Fe2CuPt3Ni2 (Pmmm); TPSS (remark: not the ground state); calculated band-gap energy: 0.00 eV
GaInPAs (P3m1); HSEsol; calculated band-gap energy: 0.38 eV
δ-TiH2 (Fm-3m); HSE; calculated band-gap energy: 0.00 eV [lab value: band gap 0 eV (metallic, no gap)]
hexagonal LiIO3, -1% biaxial strain in the (0001) plane; PW91; calculated band-gap energy: 2.42 eV [lab value: unstrained LiIO3 (P63): band gap 4.37 eV (room-temperature experimental gap)]
gallium aluminum phosphide (GaAl2P3) (I-4m2), -1% biaxial strain in the (100) plane; GW (G0W0 from PBEsol); calculated band-gap energy: 2.12 eV
titanium vanadium tungsten silicide (Ti2VWSi8) (C222), -3% biaxial strain in the (001) plane; r²SCAN; calculated band-gap energy: 0.00 eV
2H-WTe2 (P6_3/mmc), -0.75% uniaxial strain along [1-100]; HSE06@PBE; calculated band-gap energy: 1.17 eV [lab value: WTe2 (1T', 6-layer polytype): band gap 0.06 eV (quantum spin Hall monolayer on bilayer graphene/6H-SiC, ARPES)]
FePtNi6 intermetallic (Pmm2), +1.5% biaxial strain in the (001) plane; DFT-LDA; calculated band-gap energy: 0.00 eV
Hg4SSe2Te (Cm); GGA-PBEsol; calculated band-gap energy: 0.00 eV
strontium titanium tin oxide (Sr2TiSnO6) (I4/m), +3% uniaxial strain along [001]; PW91; calculated band-gap energy: 2.74 eV
lithium manganese fluoride (Li2Mn3F8) (R-3m); LDA (VWN); calculated band-gap energy: 1.68 eV
zincblende AlN; PBE+D3(BJ); calculated band-gap energy: 3.31 eV [lab value: band gap 5.34 eV (zincblende)]
NiPS3 (C2/m), +1% biaxial strain in the (001) plane, other dimensions held; SCAN; calculated band-gap energy: 1.63 eV [lab value: unstrained NiPS3 (monoclinic, C2/m): band gap 1.6 eV (approximate)]
niobium boride (Nb5B6) (Cmmm); GGA-PBE; calculated band-gap energy: 0.00 eV
titanium nitride (TiN); GGA-PBE; calculated band-gap energy: 0.00 eV [lab value: band gap 0 eV (rock-salt (B1), a metal, no gap)]
HfTi2Mo3N6 (P3m1), +1.6% biaxial strain in the (0001) plane; GGA-PBEsol; calculated band-gap energy: 0.00 eV